Ir8In (I4/mmm), (110) surface, 11.6 Å film by TASK -> electron work function 5.2 eV
orthorhombic Mg2Cd2HgTe5 (No. 44) by PBEsol (remark: without LO-TO splitting) -> highest-frequency Γ mode without LO–TO splitting 250 cm^-1
orthorhombic Ni3Ge (No. 59), (100) slab, film 8.1 angstroms in thickness by LDA (remark: doubtful: it includes the strain energy of another functional's geometry) -> γ_surf 2.1 J m-2
trigonal CsRbPtC2 (No. 156) by PBEsol -> GH 16.34 GPa, aggregate Young's modulus Y (VRH) 42.98 GPa, elastic tensor component C11 36.00 GPa, elastic tensor component C12 19.09 GPa, elastic tensor component C13 10.64 GPa
monoclinic Al3In2As2Sb3 (No. 8) by vdW-DF2 -> directional harmonic mean hole mass ⟨1/mh*⟩⁻¹ 0.084 mₑ
Y5Mo2S12 (C2/m) by r2SCAN -> ΔEf -1.8 eV atom⁻¹
TaNb3Zn12 (P-6m2) by HSE06 -> density of states within about 0.4 eV of the Fermi energy 0.480 states/eV per atom
orthorhombic YHfNi2Al4 (No. 38), (010) slab, film 6.1 angstroms in thickness by r2SCAN -> density of states within about 0.2 eV of the Fermi energy 0.724 states/eV per atom
monoclinic Cu2Al2S3Se (No. 5), Mn atom occupying a Cu lattice site, 1-in-8 replacement by MACE-MPA-0+D3(BJ) (machine-learned potential) -> ΔE_sub 0.0 eV
orthorhombic K2ZnSi2O6 (No. 20) by HSE06 -> unit cell dimension a 6.381 angstrom, cell length b 9.593 angstrom, unit cell dimension c 10.45 angstrom; vs experiment: a = 6.298, b = 9.554, c = 10.45 Å (293 K, diffraction, on the paper's own axes)
La6In2Sb, thin (10-10)-oriented layer, ≈8-Å-thick layer with the outermost In substituted by Al, indices in the ordered crystal's lattice basis by PBEsol -> density of states within about 0.2 eV of the Fermi energy 1.623 states/eV per atom
Y2C3N6 (C2/m), As substituting for N (site 2 of 3), 8.33% As by HSE06 -> unit cell dimension a 18.37 angstrom, cell length b 3.691 angstrom, unit cell dimension c 5.225 angstrom, mean shortest interatomic distance from the doping site 1.800 angstrom, relative change in volume per atom 25.32 %